Relaxed structures from a DFT study of Au on Ba's site in BaTiO3 (R3m)

They can include metastable forms and reference structures, such as a clean host or a free molecule. Learned potentials proposed many of the starting structures, and made any amorphous part.

A periodic cell (AuBa11O36Ti12, charge +3), relaxed in HSE06 with forces of up to 0.16 eV/Å left:
60
Lattice="-5.6797 6.5584 -4.6628 2.8399 8.198 4.6628 5.6797 6.5584 -4.6628" pbc="T T T"
O 2.81 9.812 -6.894
Ba -0.058 9.855 -6.928
O -1.377 12.309 -6.86
O 1.442 12.293 -6.887
O 0.036 14.76 -6.855
O 1.458 17.283 -6.876
Ti 0.044 13.109 -6.051
Ti 2.594 8.301 -5.865
Ti -2.765 8.133 -5.653
O 4.576 8.705 -4.739
Ba -2.824 11.502 -4.66
Ba 2.853 11.485 -4.679
O -2.817 6.569 -4.557
O 1.524 8.942 -4.574
O -1.404 8.99 -4.604
O 0.029 11.385 -4.556
Ba -0.027 16.352 -4.637
O 2.842 16.438 -4.611
O -4.119 9.124 -4.471
O -1.453 13.962 -4.493
O 1.465 13.956 -4.545
O 4.211 13.972 -4.519
O 1.419 18.727 -4.522
Ti 5.89 9.809 -3.554
Ti 2.829 14.6 -3.529
Ti -0.111 9.976 -3.44
Ba -0.022 3.372 -2.361
Ba 2.926 8.16 -2.416
O 2.786 3.336 -2.279
O 1.452 5.824 -2.315
Ba -2.821 8.167 -2.26
O -1.397 10.688 -2.322
Ba 5.626 13.048 -2.327
O 2.79 13.125 -2.253
Ba -0.076 13.155 -2.291
O -1.337 5.791 -2.193
O 0.009 8.181 -2.219
O 1.414 10.668 -2.247
O 4.141 10.674 -2.245
O 1.206 15.627 -2.221
O 4.22 15.594 -2.208
Ti 0.036 6.599 -1.318
Ti 2.792 11.412 -1.288
Ti -2.981 11.41 -0.948
O 6.132 14.729 -0.133
Ba -0.055 9.857 -0.015
Ba 2.8 14.707 0.024
O 0.004 4.778 0.121
O 1.452 7.371 0.093
O 2.833 9.841 0.072
O -1.406 12.284 0.077
O 1.332 12.339 0.109
O 4.354 12.403 0.091
Ti 2.826 8.196 0.948
Ti -0.103 13.101 1.041
Ti 5.676 12.953 1.218
O 1.38 9.092 2.311
O 2.669 6.899 2.695
O 3.956 9.065 2.74
Au 2.329 8.533 3.847

A periodic cell (AuBa11O36Ti12, charge +2, net moment 1 μB), relaxed in HSE06 with forces of up to 0.11 eV/Å left:
60
Lattice="-5.6797 6.5584 -4.6628 2.8399 8.198 4.6628 5.6797 6.5584 -4.6628" pbc="T T T"
Ba -0.072 9.847 -6.925
O 2.793 9.85 -6.891
O 1.443 12.306 -6.881
O 1.47 17.304 -6.859
O -1.383 12.316 -6.839
O 0.039 14.774 -6.828
Ti 0.046 13.106 -6.037
Ti -2.818 8.081 -5.653
O 4.605 8.722 -4.712
Ba -2.826 11.499 -4.656
Ba 2.847 11.476 -4.669
O 1.554 8.932 -4.588
O -1.375 9 -4.592
O 0.043 11.393 -4.565
Ba -0.037 16.349 -4.627
O 2.842 16.431 -4.603
O -2.788 6.575 -4.544
O 1.462 13.958 -4.54
O 4.216 13.97 -4.526
O 1.414 18.718 -4.511
O -4.092 9.14 -4.445
O -1.471 13.97 -4.449
Ti 5.861 9.796 -3.576
Ti -0.123 9.948 -3.474
Ti 2.828 14.616 -3.537
Ba -0.031 3.336 -2.365
Ba 2.93 8.158 -2.425
O 2.78 3.354 -2.284
O 1.452 5.819 -2.337
Ba -2.826 8.179 -2.256
O -1.382 10.681 -2.338
O 4.163 10.677 -2.266
Ba -0.082 13.138 -2.292
O 2.796 13.136 -2.255
Ba 5.636 13.075 -2.324
O -1.336 5.781 -2.189
O 0.012 8.172 -2.223
O 1.436 10.669 -2.248
O 1.199 15.629 -2.216
O 4.193 15.607 -2.206
Ti 0.032 6.589 -1.317
Ti 2.806 11.407 -1.292
Ti 5.464 16.471 -1.239
Ti -3.007 11.441 -0.952
O 6.129 14.725 -0.126
O 2.86 9.839 0.048
Ba -0.055 9.854 -0.034
Ba 2.802 14.713 0.017
O 0.016 4.786 0.111
O 1.464 7.347 0.068
O -1.391 12.276 0.087
O 1.339 12.333 0.111
O 4.345 12.396 0.079
Ti 2.779 8.204 0.98
Ti -0.099 13.07 1.064
Ti 5.654 12.969 1.22
O 1.272 9.142 2.155
O 2.672 6.878 2.721
O 3.998 9.075 2.788
Au 2.352 8.523 3.893

A periodic cell (AuBa11O36Ti12, charge +1), relaxed in HSE06 with forces of up to 0.16 eV/Å left:
60
Lattice="-5.6797 6.5584 -4.6628 2.8399 8.198 4.6628 5.6797 6.5584 -4.6628" pbc="T T T"
Ba 0.033 9.864 -6.963
O -2.859 9.815 -6.883
O 2.816 9.885 -6.95
O -0.023 14.768 -6.885
O 1.446 17.248 -6.861
O 1.386 12.326 -6.807
Ti -0.009 13.126 -6.055
Ti -2.708 8.312 -5.821
O 2.786 6.537 -4.614
O -1.454 8.991 -4.574
O 4.242 9.07 -4.607
O -0.028 11.388 -4.555
Ba -2.828 11.485 -4.628
Ba 2.877 11.465 -4.642
Ba 0.012 16.363 -4.618
O 2.853 16.437 -4.558
O -3.015 6.619 -4.505
O 1.36 9.03 -4.545
O 1.498 14.008 -4.549
O 4.23 13.992 -4.548
Ti 5.677 9.748 -3.652
Ti 2.909 14.719 -3.564
Ti 0.108 9.837 -3.539
Ti -2.724 4.827 -3.378
Ba 0.238 12.989 -2.516
Ba 2.866 8.195 -2.373
Ba 0.043 3.248 -2.292
O -1.447 5.75 -2.271
Ba -2.868 8.177 -2.328
O 1.417 10.635 -2.262
Ba 5.711 13.09 -2.325
O 4.223 5.742 -2.239
O 1.351 5.776 -2.224
O -0.028 8.15 -2.218
O -1.492 10.727 -2.19
O 4.206 10.679 -2.203
O 2.863 13.098 -2.249
O 1.331 15.605 -2.191
O 4.271 15.617 -2.222
Ti 0.063 6.548 -1.237
Ti -2.874 11.324 -1.179
Ti 2.97 11.479 -1.194
Ti 5.756 16.251 -1.212
Au -1.784 14.152 -0.807
Ba 0.009 9.85 -0.011
Ba 2.849 14.743 -0.003
O 1.396 2.577 0.106
O -0.036 4.911 0.095
O 1.433 7.387 0.082
O 4.196 7.414 0.141
O 2.83 9.823 0.093
O 4.221 12.294 0.076
O 6.979 12.261 0.121
O 1.311 12.359 0.099
O -1.548 12.432 0.173
Ti 2.822 8.212 1.031
Ti 5.789 13.144 1.062
O 1.306 9.081 2.345
O 2.734 6.649 2.537
O 4.13 9.056 2.524

A periodic cell (AuBa11O36Ti12, net moment 1 μB), relaxed in HSE06 with forces of up to 0.13 eV/Å left:
60
Lattice="-5.6797 6.5584 -4.6628 2.8399 8.198 4.6628 5.6797 6.5584 -4.6628" pbc="T T T"
Ba 0.05 9.852 -6.972
O -2.842 9.815 -6.887
O 2.841 9.873 -6.916
O -0.019 14.761 -6.869
O 1.376 12.33 -6.806
O 1.451 17.227 -6.846
Ti 0.004 13.145 -6.018
Ti -2.715 8.284 -5.838
Ba 0.012 6.569 -4.665
O 2.791 6.54 -4.595
O -1.463 9.009 -4.6
O 4.246 9.064 -4.588
O -0.039 11.426 -4.55
Ba -2.837 11.481 -4.638
Ba 2.874 11.473 -4.639
Ba 0.006 16.386 -4.618
O 2.834 16.406 -4.557
O -2.868 6.578 -4.505
O 1.353 9.048 -4.545
O 1.459 13.987 -4.543
O 4.205 13.978 -4.538
Ti 5.674 9.754 -3.652
Ti 2.864 14.73 -3.58
Ti 0.106 9.892 -3.537
Ba -2.852 8.168 -2.356
Ba 2.853 8.221 -2.356
Ba 0.116 13.063 -2.402
O 1.362 10.64 -2.278
Ba 5.718 13.102 -2.334
O -1.425 5.734 -2.239
O 4.22 5.743 -2.246
O 1.36 5.764 -2.23
O -0.034 8.132 -2.218
O -1.494 10.69 -2.206
O 4.192 10.68 -2.214
O 2.825 13.099 -2.238
O 1.361 15.608 -2.212
O 4.289 15.616 -2.212
Ti 0.047 6.55 -1.259
Ti -2.857 11.365 -1.212
Ti 2.98 11.511 -1.172
Ti 5.751 16.295 -1.24
Au -1.989 14.277 -0.624
Ba 0.008 9.828 -0.006
O 4.208 12.281 0.045
O 1.391 2.543 0.1
O -0.018 4.883 0.119
O 1.43 7.388 0.076
O 4.199 7.406 0.107
O 2.811 9.811 0.072
O 1.348 12.328 0.117
O 7.003 12.287 0.116
O -1.444 12.312 0.178
Ti 2.852 8.197 1.051
Ti 5.834 13.193 1.089
Ti 0.093 13.023 1.214
O 2.752 6.562 2.438
O 1.327 9.071 2.368
O 4.198 9.067 2.412
Ba 2.889 11.437 2.356

A periodic cell (AuBa11O36Ti12, charge -1), relaxed in HSE06:
60
Lattice="-5.6797 6.5584 -4.6628 2.8399 8.198 4.6628 5.6797 6.5584 -4.6628" pbc="T T T"
Ba 0.061 9.818 -6.949
O 1.381 12.312 -6.909
Ti 0.143 13.038 -5.777
Ti -2.725 8.111 -5.732
Ti 3.044 8.09 -5.706
O -2.864 6.614 -4.666
O 2.787 6.601 -4.654
O -1.483 9.008 -4.671
O 4.202 9.041 -4.651
O -0.037 11.517 -4.667
O 1.347 13.925 -4.673
O 2.802 16.45 -4.66
Ba 0.054 6.532 -4.613
O 1.367 9.05 -4.603
Ba -2.784 11.452 -4.605
Ba 2.894 11.458 -4.603
O 4.185 13.975 -4.615
Ba 0.052 16.37 -4.606
Ti -2.713 4.84 -3.408
Ti 3.03 4.875 -3.418
Ti 5.818 9.706 -3.421
Ti 0.141 9.765 -3.426
Ti 2.981 14.695 -3.411
Ba 0.071 3.249 -2.272
O -2.856 3.335 -2.338
O 2.806 3.354 -2.346
O -1.484 5.739 -2.348
O 4.195 5.729 -2.287
O 1.36 5.791 -2.276
Ba -2.803 8.174 -2.291
Ba 2.916 8.167 -2.265
O -0.042 8.252 -2.341
O 5.655 8.252 -2.291
O 7.017 10.648 -2.344
O -1.497 10.7 -2.265
O 1.348 10.651 -2.341
O 4.184 10.687 -2.274
Ba 0.04 13.097 -2.28
Ba 5.749 13.08 -2.268
O 2.8 13.168 -2.342
O 1.352 15.611 -2.27
O 4.201 15.556 -2.341
Ti 0.137 6.488 -1.08
Ti -2.707 11.431 -1.071
Ti 2.977 11.409 -1.08
O -0.041 4.978 -0.022
O 1.342 7.377 -0.002
Ba 0.053 9.813 0.045
O 2.796 9.904 -0.001
O -1.468 12.27 0.007
O 1.349 12.341 0.046
O 4.189 12.299 -0.021
Au -2.623 14.62 0.03
O 1.388 2.524 0.057
O 4.172 7.424 0.076
O 7.035 12.3 0.054
Ti 2.977 8.131 1.304
O 2.808 6.583 2.312
O 4.228 9.032 2.302
O 1.358 9.054 2.367

A periodic cell (AuBa11O36Ti12, charge +3), relaxed in DD-RSH-CAM with forces of up to 0.11 eV/Å left:
60
Lattice="-5.6797 6.5584 -4.6628 2.8399 8.198 4.6628 5.6797 6.5584 -4.6628" pbc="T T T"
Ba -0.071 9.846 -6.921
O 2.799 9.814 -6.907
O -1.364 12.317 -6.862
O 1.442 12.289 -6.892
O 0.047 14.752 -6.854
O 1.46 17.273 -6.868
Ti 0.057 13.107 -6.054
Ti 2.581 8.301 -5.879
Ti -2.767 8.12 -5.633
O 4.594 8.72 -4.742
Ba -2.819 11.502 -4.656
Ba 2.864 11.477 -4.682
O -2.82 6.561 -4.551
O 1.524 8.941 -4.584
O -1.401 8.979 -4.601
O 0.024 11.375 -4.556
Ba -0.03 16.35 -4.626
O 2.834 16.44 -4.607
O -4.101 9.115 -4.465
O 1.468 13.949 -4.542
O 4.204 13.974 -4.508
O 1.418 18.73 -4.528
Ti 5.911 9.798 -3.551
Ti 2.825 14.586 -3.517
Ti -0.108 9.969 -3.439
Ba -0.015 3.383 -2.359
Ba 2.94 8.16 -2.431
O 2.795 3.351 -2.275
O 1.466 5.827 -2.308
O -1.39 10.675 -2.322
O 1.408 10.666 -2.252
Ba 5.619 13.035 -2.324
O 2.784 13.122 -2.254
Ba -0.077 13.152 -2.297
O -1.311 5.796 -2.176
Ba -2.805 8.159 -2.248
O 0.021 8.178 -2.22
O 4.126 10.679 -2.226
O 1.198 15.622 -2.209
O 4.215 15.597 -2.211
Ti 0.06 6.606 -1.32
Ti 2.778 11.397 -1.285
Ti -2.984 11.399 -0.934
O 6.127 14.755 -0.165
Ba -0.066 9.854 -0.023
Ba 2.8 14.698 0.026
O 0.018 4.758 0.139
O 1.444 7.38 0.09
O 2.817 9.85 0.066
O -1.417 12.284 0.068
O 1.314 12.342 0.115
O 4.362 12.414 0.106
O 4.208 7.419 0.172
Ti 2.812 8.202 0.939
Ti -0.12 13.09 1.038
Ti 5.686 12.949 1.227
O 1.374 9.125 2.297
O 2.652 6.928 2.664
O 3.954 9.077 2.729
Au 2.32 8.556 3.816

A periodic cell (AuBa11O36Ti12, charge +2, net moment 1 μB), relaxed in DD-RSH-CAM with forces of up to 0.14 eV/Å left:
60
Lattice="-5.6797 6.5584 -4.6628 2.8399 8.198 4.6628 5.6797 6.5584 -4.6628" pbc="T T T"
Ba -0.098 9.835 -6.913
O 2.778 9.854 -6.909
O -1.371 12.328 -6.851
O 1.441 12.3 -6.889
O 1.475 17.301 -6.85
O 0.052 14.765 -6.825
Ti 0.058 13.1 -6.046
Ti -2.832 8.045 -5.619
O 4.636 8.749 -4.702
Ba -2.814 11.495 -4.651
Ba 2.857 11.467 -4.67
O 1.55 8.936 -4.601
O -1.363 8.992 -4.584
O 0.043 11.388 -4.571
Ba -0.044 16.339 -4.611
O 2.828 16.44 -4.6
O -2.792 6.562 -4.527
O 1.467 13.948 -4.538
O 4.212 13.972 -4.513
O 1.408 18.734 -4.523
O -4.07 9.133 -4.43
Ti 5.883 9.789 -3.571
Ti -0.119 9.941 -3.482
Ti 2.821 14.592 -3.522
Ba -0.027 3.343 -2.364
Ba 2.944 8.158 -2.44
O 2.781 3.386 -2.294
O 1.465 5.821 -2.332
O -1.363 10.665 -2.344
O 1.442 10.668 -2.25
Ba -0.084 13.131 -2.301
O 2.792 13.133 -2.257
Ba 5.636 13.063 -2.318
O -1.31 5.779 -2.168
Ba -2.808 8.171 -2.241
O 0.027 8.162 -2.218
O 4.158 10.683 -2.248
O 1.189 15.621 -2.198
O 4.182 15.61 -2.211
Ti 0.05 6.591 -1.313
Ti 2.804 11.384 -1.28
Ti 5.44 16.458 -1.25
Ti -3.014 11.433 -0.935
O 6.118 14.785 -0.182
Ba -0.072 9.849 -0.06
O 2.848 9.843 0.04
Ba 2.795 14.699 0.027
O 0.037 4.773 0.125
O 1.458 7.352 0.061
O -1.404 12.275 0.078
O 1.318 12.33 0.119
O 4.344 12.403 0.084
O 4.191 7.421 0.215
Ti 2.767 8.195 0.968
Ti -0.118 13.035 1.077
Ti 5.651 12.973 1.232
O 1.26 9.184 2.117
O 2.654 6.93 2.68
O 4.014 9.095 2.798
Au 2.355 8.557 3.876

A periodic cell (AuBa11O36Ti12, charge +1), relaxed in DD-RSH-CAM with forces of up to 0.24 eV/Å left:
60
Lattice="-5.6797 6.5584 -4.6628 2.8399 8.198 4.6628 5.6797 6.5584 -4.6628" pbc="T T T"
Ba 0.032 9.866 -6.963
O -2.857 9.809 -6.876
O 2.817 9.887 -6.946
O -0.028 14.763 -6.889
O 1.453 17.25 -6.852
O 1.379 12.328 -6.805
Ti -0.018 13.127 -6.071
Ti -2.71 8.313 -5.819
O 2.785 6.534 -4.617
O -1.455 8.993 -4.57
O 4.244 9.072 -4.608
Ba -2.831 11.485 -4.631
Ba 2.873 11.465 -4.642
Ba 0.013 16.362 -4.621
O 2.856 16.436 -4.554
O -3.013 6.611 -4.505
O 1.353 9.029 -4.538
O -0.031 11.377 -4.549
O 1.512 14.018 -4.54
O 4.23 13.995 -4.545
Ti 5.674 9.747 -3.659
Ti 2.918 14.727 -3.568
Ti 0.1 9.831 -3.544
Ti -2.724 4.827 -3.376
Ba 0.247 12.985 -2.53
Ba 2.858 8.198 -2.378
Ba 0.046 3.248 -2.296
O -1.449 5.751 -2.266
Ba -2.874 8.18 -2.329
O 1.42 10.639 -2.26
Ba 5.713 13.088 -2.329
O 4.222 5.747 -2.244
O 1.343 5.781 -2.221
O -0.031 8.144 -2.217
O -1.498 10.729 -2.181
O 4.201 10.68 -2.2
O 2.865 13.091 -2.246
O 1.328 15.614 -2.181
O 4.279 15.62 -2.221
Ti 0.057 6.55 -1.241
Ti -2.874 11.326 -1.177
Ti 2.97 11.478 -1.201
Ti 5.758 16.252 -1.217
Au -1.766 14.142 -0.817
Ba 0.011 9.854 -0.017
Ba 2.85 14.741 -0.009
O 1.393 2.577 0.107
O -0.037 4.902 0.098
O 1.434 7.391 0.083
O 4.186 7.419 0.141
O 2.831 9.819 0.095
O 4.228 12.294 0.074
O 6.977 12.262 0.124
O 1.308 12.363 0.113
O -1.537 12.435 0.172
Ti 2.818 8.214 1.03
Ti 5.785 13.144 1.052
O 1.305 9.082 2.346
O 2.747 6.642 2.54
O 4.14 9.048 2.527

A periodic cell (AuBa11O36Ti12, net moment 1 μB), relaxed in DD-RSH-CAM with forces of up to 0.13 eV/Å left:
60
Lattice="-5.6797 6.5584 -4.6628 2.8399 8.198 4.6628 5.6797 6.5584 -4.6628" pbc="T T T"
Ba 0.048 9.854 -6.975
O -2.838 9.805 -6.883
O 2.849 9.865 -6.914
O -0.024 14.753 -6.87
O 1.36 12.335 -6.801
O 1.46 17.227 -6.841
Ti -0.017 13.146 -6.032
Ti -2.719 8.29 -5.845
Ba 0.013 6.571 -4.664
O 2.794 6.534 -4.593
O -1.466 9.004 -4.597
O 4.25 9.065 -4.588
Ba -2.843 11.477 -4.645
Ba 2.868 11.481 -4.644
Ba 0.011 16.393 -4.625
O 2.842 16.404 -4.552
O -2.871 6.565 -4.499
O 1.344 9.051 -4.539
O -0.048 11.419 -4.547
O 1.47 14.001 -4.533
O 4.207 13.98 -4.532
Ti 5.666 9.753 -3.659
Ti 2.861 14.742 -3.593
Ti 0.095 9.896 -3.544
Ba -2.855 8.162 -2.358
Ba 2.841 8.227 -2.357
Ba 0.125 13.062 -2.414
O 4.22 5.748 -2.254
O 1.357 10.639 -2.282
Ba 5.719 13.101 -2.34
O -1.418 5.728 -2.23
O 1.356 5.765 -2.226
O -0.034 8.123 -2.212
O -1.498 10.688 -2.198
O 4.185 10.681 -2.21
O 2.828 13.089 -2.227
O 1.366 15.611 -2.202
O 4.305 15.624 -2.204
Ti 0.041 6.553 -1.268
Ti 5.755 16.305 -1.25
Ti -2.862 11.374 -1.221
Ti 2.978 11.519 -1.179
Au -2.001 14.285 -0.619
Ba 0.015 9.826 -0.015
O 4.214 12.281 0.044
O 1.386 2.536 0.104
O -0.015 4.865 0.126
O 1.436 7.385 0.085
O 4.198 7.406 0.105
O 2.821 9.802 0.081
O 1.352 12.326 0.127
O 7.001 12.295 0.12
O -1.433 12.321 0.185
Ti 2.85 8.199 1.044
Ti 5.829 13.202 1.078
Ti 0.096 13.026 1.205
Ba 2.901 11.435 2.35
O 2.76 6.551 2.444
O 1.331 9.071 2.367
O 4.206 9.059 2.415

A periodic cell (AuBa11O36Ti12, charge -1), relaxed in DD-RSH-CAM:
60
Lattice="-5.6797 6.5584 -4.6628 2.8399 8.198 4.6628 5.6797 6.5584 -4.6628" pbc="T T T"
Ba 0.062 9.809 -6.941
O 1.38 12.313 -6.916
Ti 0.143 13.035 -5.786
Ti -2.73 8.106 -5.726
Ti 3.046 8.089 -5.704
O -2.855 6.616 -4.669
O 2.795 6.607 -4.657
O -1.485 9.005 -4.677
O 4.202 9.033 -4.656
O -0.031 11.528 -4.672
O 1.339 13.918 -4.68
O 2.804 16.454 -4.665
Ba 0.055 6.53 -4.608
O 1.363 9.05 -4.598
Ba -2.786 11.448 -4.601
Ba 2.895 11.454 -4.603
O 4.182 13.976 -4.613
Ba 0.053 16.369 -4.604
Ti -2.711 4.841 -3.406
Ti 3.034 4.876 -3.418
Ti 5.818 9.699 -3.419
Ti 0.14 9.768 -3.425
Ti 2.976 14.691 -3.411
O 2.814 3.365 -2.355
O -1.485 5.734 -2.353
O 7.008 10.638 -2.352
Ba 0.076 3.247 -2.269
O -2.85 3.341 -2.341
O 4.202 5.725 -2.298
O 1.358 5.793 -2.276
Ba -2.797 8.177 -2.283
Ba 2.91 8.165 -2.258
O 5.659 8.249 -2.302
O -0.04 8.264 -2.346
O -1.503 10.701 -2.261
O 1.341 10.651 -2.345
O 4.179 10.687 -2.273
Ba 0.041 13.095 -2.28
Ba 5.75 13.076 -2.269
O 2.799 13.175 -2.348
O 1.35 15.615 -2.268
O 4.194 15.554 -2.347
Ti 0.136 6.486 -1.08
Ti -2.703 11.437 -1.06
Ti 2.976 11.409 -1.076
O -0.037 4.981 -0.027
O 1.337 7.37 -0.004
O 2.8 9.911 -0.003
O -1.466 12.269 0.004
O 4.191 12.295 -0.027
Au -2.633 14.634 0.049
O 1.385 2.514 0.058
O 4.166 7.428 0.081
Ba 0.053 9.812 0.053
O 1.352 12.342 0.053
O 7.041 12.306 0.057
Ti 2.976 8.127 1.312
O 2.814 6.589 2.321
O 4.226 9.024 2.307
O 1.358 9.055 2.367

A periodic cell (AuBa11O36Ti12, charge +1), relaxed in DD-RSH-CAM with forces of up to 0.12 eV/Å left:
60
Lattice="-5.6797 6.5584 -4.6628 2.8399 8.198 4.6628 5.6797 6.5584 -4.6628" pbc="T T T"
O 2.859 9.74 -6.862
O -1.414 12.259 -6.886
O 1.426 12.257 -6.916
O 1.399 17.165 -6.918
O -2.855 9.717 -6.839
O -0.004 14.7 -6.797
Ti 0.007 13.098 -6.045
Ti 2.687 8.251 -5.844
Ba 2.853 11.484 -4.681
O -2.77 6.485 -4.553
O -1.414 8.998 -4.577
O 1.417 9.005 -4.583
O -0.001 11.377 -4.554
O 1.482 13.912 -4.553
Ba -0.008 16.401 -4.619
O 1.411 18.81 -4.615
O 2.784 6.495 -4.549
O -4.306 8.869 -4.488
O 4.301 8.874 -4.494
O 4.247 13.945 -4.547
O 2.84 16.313 -4.54
Ti 2.838 14.741 -3.637
Ti -0.053 9.899 -3.536
Ti 5.688 9.98 -3.358
Ba 0.008 3.585 -2.52
Ba -0.014 13.132 -2.357
Ba 2.84 18.058 -2.374
Ba -2.863 8.198 -2.319
Ba 2.858 8.173 -2.341
O -1.418 10.638 -2.272
O -2.851 12.968 -2.297
Ba 5.69 13.162 -2.303
O -1.382 5.796 -2.208
O 1.366 5.808 -2.176
O -0.002 8.187 -2.228
O 4.255 10.625 -2.246
O 1.464 10.662 -2.244
O 2.854 13.035 -2.216
O 1.373 15.567 -2.218
O 4.303 15.584 -2.213
O -1.45 15.46 -2.103
Ti -0.015 6.646 -1.274
Ti 2.776 11.513 -1.254
Ti -2.804 11.601 -1.212
Ti 0.138 16.423 -1.19
Au -0.006 1.257 -0.792
Ba 2.816 4.928 -0.02
Ba -0.003 9.86 0.012
O -1.391 12.257 0.033
O 1.391 12.3 0.048
Ba 2.855 14.746 0.002
O 1.419 7.416 0.124
O 4.198 7.379 0.121
O 4.341 12.316 0.095
O -0.002 4.796 0.157
O 2.839 9.787 0.151
Ti 2.834 8.175 1.023
Ti -0.107 13.195 1.017
Ti 5.798 13.18 0.999
O 1.442 8.915 2.563
